Calculated properties

triclinic PbZr₃Sr₄O₁₂ (P1̄, #2) by SevenNet-0 (machine-learned potential) -> shear modulus (Hill average) 70.07 GPa, Young's modulus (Hill average) 179.6 GPa, highest zone-centre vibration of the computed cell 734.1 cm⁻¹, energy of mixing from SrZrO3 and SrPbO3 in the Pnma structure 8.483 meV/atom, Poisson's ratio (Hill average) 0.281, longitudinal speed of sound in a polycrystal 6.281 km/s
Ta3MoZn2C2 (P3m1) by HSE -> calculated band gap 0.0 eV
rhombohedral Ga₄HgP₄Te (R3m, #160) by GGA-PBEsol -> formation energy -0.3 eV per atom
Mg3ZnO4 (Imm2), at 4 GPa by r²SCAN -> lattice constant a 3.447 Å, lattice constant b 8.387 Å, lattice constant c 5.954 Å, density 3.903 g/cm³, mean distance to the nearest neighbour 1.985 Å, shortest distance from Zn to its first shell of neighbours 1.983 Å
RbICl (P-1) by GGA-PBEsol -> formation energy -1.4 eV per atom
Co4PtAl5 (P4/mmm), +1.12% shear strain between [110] and [001] by MACE-MPA-0 (machine-learned potential) -> lowest optical phonon at the zone centre (negative if imaginary) 66.99 cm⁻¹
trigonal Si₂CGe (P3m1, #156), +2.4% biaxial strain parallel to (0001) by HSE -> calculated band gap 0.0 eV
cubic In₄Ni₃Co (Im3̄m, #229) by MACE-MPA-0 (machine-learned potential) -> longitudinal speed of sound in a polycrystal 4.361 km/s, transverse speed of sound in a polycrystal 2.127 km/s, elastic Debye temperature 285.2 K
monoclinic Bi₃SbTe₄S₂ (Pm, #6) by HSE06+D3(BJ) -> volume 29 Å³ per atom
rhombohedral Sb₄SSe₃Te₂ (R3m, #160) by r2SCAN+D3(BJ) -> electron effective mass 0.16 electron masses
CdTe, +0.5% uniaxial strain parallel to [111] by PET-MAD-S 1.6 (machine-learned potential) -> volume 35 Å³ per atom; vs experiment: unstrained CdTe (F-43m): volume = 34.01 Å³/atom (diffraction)
tetragonal B₂AsSb (P4̄m2, #115) by DSH -> calculated band gap 1.4 eV
orthorhombic Ni₂Rh₃Ca₂B₄ (Fmmm, #69) by GGA-PBEsol -> lowest optical phonon at the zone centre (negative if imaginary) 103.9 cm⁻¹, electron-phonon coupling constant λ 0.248, electrons' mean free path at 300 K 9.821 nm
GeSi3 (P-4m2) by GGA-PBEsol -> lowest optical phonon at the zone centre (negative if imaginary) 112.6 cm⁻¹
monoclinic Ga₂Sc₂InYN₆ (Cm, #8) by r²SCAN -> lowest optical phonon at the zone centre (negative if imaginary) 81.53 cm⁻¹, mean electronic relative permittivity 7.474, long-wavelength refractive index (mean over directions) 2.734
cubic AlAgLaSr (F4̄3m, #216) by GGA-PBEsol -> density of states within about 0.2 eV of the Fermi level 0.738 states/eV per atom, mean Fermi velocity 4.007 10⁵ m/s, shear modulus (Hill average) 20.12 GPa, Young's modulus (Hill average) 52.49 GPa, elastic constant C11 59.13 GPa, elastic constant C12 37.53 GPa